DFT results

We ran DFT-PBEsol on MoCoCaSrO6 in P4/n, no. 85 and found that its net magnetic moment is 0.30 μB per atom.
When ZrSrSbPO8 in Cm, no. 8 (using the SrZrSbAsO8 cell parameters) is calculated with HSE06+BSE, the binding energy of the lowest direct exciton is 1.461 eV, the energy of the lowest bright exciton is 3.316 eV and the refractive index at 589 nm with excitons is 1.860.
We ran PET-OMat-S (machine-learned potential) on AgScLa2 in I4/mmm, no. 139 and found that its formation energy is -0.09 eV per atom.
When Sn3Nb2Te10 in P-3m1, no. 164 is calculated with r²SCAN+rVV10, the density is 6.596 g/cm³, the mean distance to the nearest neighbour is 2.892 Å, the lattice constant a is 3.960 Å and the mean distance from the Nb site to its 6 nearest neighbours is 2.854 Å.
When BaSrZn6In in P-3m1 (P-3m1 order with 0% unlike pairs) is calculated with DFT-r2SCAN, the density is 6.135 g/cm³, the mean distance to the nearest neighbour is 2.789 Å, the lattice constant a is 6.045 Å and the lattice constant c is 12.52 Å.
We ran HISS on MgZn2Au8 in C2/m, no. 12 and found that its density of states within about 0.4 eV of the Fermi level is 0.205 states/eV per atom.
We ran DFT-r2SCAN on Mn4CoPtNi4 in P4/m (+3% biaxial strain in the (001) plane) (remark: not the ground state) and found that its density of states within about 0.2 eV of the Fermi level is 0.434 states/eV per atom, its spin polarisation near the Fermi level is -24.61 % and its largest spin moment on one atom is 3.702 μB.
When Pt3PdLa4Si4 in C2, no. 5 (biaxially strained by +2% in the (001) plane) is calculated with DFT-r2SCAN, the density of states within about 0.4 eV of the Fermi level is 0.599 states/eV per atom, the energy relative to the unstrained cell is 8.843 meV/atom and the mean in-plane stress, positive in tension is 3.155 GPa.
We ran DFT-HSE06 on CoKBr3 in P6_3/mmc, no. 194 (FM) and found that its largest spin moment on one atom is 2.644 μB.
We ran SevenNet-l3i5 (machine-learned potential) on Hf2Co3Fe in R-3m and found that its shear modulus (Hill average) is 49.86 GPa, its Young's modulus (Hill average) is 136.6 GPa, its elastic constant C11 is 237.2 GPa, its elastic constant C12 is 132.9 GPa, its elastic constant C13 is 135.1 GPa and its elastic constant C33 is 308.4 GPa.
Measurements on BiAgTe2 (P-3m1) find a volume of 29.89 Å³/atom (diffraction). We ran DFT-PBEsol on BiAgTe2 in P4/mmm, no. 123 and found that its volume is 28.5 Å³ per atom.
We ran DFT-r2SCAN on In2AuNi2Pd in Cmmm, no. 65 and found that its lattice constant a is 5.491 Å, its lattice constant b is 8.897 Å, its lattice constant c is 4.359 Å, its density is 10.14 g/cm³ and its mean distance to the nearest neighbour is 2.618 Å.
We ran PBEsol+DMFT on Fe4LaCaGe4 in P4/mmm, no. 123 and found that its largest lasting moment of a d shell in the paramagnet is 1.642 μB, its largest instantaneous moment of a d shell is 2.271 μB and its mass enhancement of the quasiparticles is 3.474.
When NiMo2W2 in P1, no. 1 is calculated with DFT-r2SCAN, the longest distance from W to its first shell of neighbours is 3.203 Å.
We ran r²SCAN+SOC on FeIr2Zn in P4/mmm (+3% biaxial strain in the (001) plane, other dimensions held) and found that its net magnetic moment is 0.00 μB per atom.
We ran r²SCAN+D3(BJ) on C3H9ClSn in P2_1/m, no. 11 and found that its formation energy is -0.26 eV per atom.